Calculated properties

[PET-OMat-S (machine-learned potential)] Ge2Si3C3Sn2 [R3m]: formation energy = 0.43 eV per atom
[GGA-PBEsol] Na₃AgO [#221], -1.6% biaxial strain in the (001) plane: volume = 19.1 Å³ per atom
[HSE] HfZrO₄ [#115], +3% biaxial strain in the (100) plane, other dimensions held: calculated band gap = 5.83 eV
[PET-OMat-S (machine-learned potential)] L10 TiAl: shear modulus (Hill average) = 62.21 GPa, Young's modulus (Hill average) = 157.2 GPa, Poisson's ratio (Hill average) = 0.264, longitudinal speed of sound in a polycrystal = 7.118 km/s, transverse speed of sound in a polycrystal = 4.031 km/s, elastic Debye temperature = 527.1 K; vs measured: TiAl (γ, P4/mmm): shear modulus = 75.7 GPa (298 K), Young's modulus = 175 GPa, Poisson's ratio = 0.238
[DFT-LDA] Hf2ZrSSe5 [P3m1] (remark: doubtful: the gap is so narrow that the bands may be crossed or inverted): calculated smallest direct gap = 0.800 eV
[r²SCAN] TaN [#194]: volume = 10.6 Å³ per atom; vs measured: volume = 9.89 Å³/atom (diffraction)
[PBE+D3] Rb₂IBr [#123], on the lattice of Cs2IBr: elastic constant C33 = 21.80 GPa, elastic constant C44 = 2.33 GPa
[SevenNet-0 (machine-learned potential)] Fe₃NiB₄ [#6]: formation energy = -0.39 eV per atom
[rSCAN] SnSi₇ [#8] (remark: doubtful: it includes the strain energy of another functional's geometry): formation energy = 0.10 eV per atom
[GW (G0W0 from LDA)] GeZrO₄ [#65], +2% uniaxial strain along [010], other dimensions held: calculated smallest direct gap = 3.088 eV
[GGA-PBEsol] CoNiGe₂ [#25], on the lattice of CoNiSn2: magnetic moment = 0.15 μB per atom
[rev-vdW-DF2] GeReSe₄ [#156], at 0.5 GPa: density of states within about 0.2 eV of the Fermi level = 0.625 states/eV per atom, spin polarisation near the Fermi level = 55.66 %, largest spin moment on one atom = 0.680 μB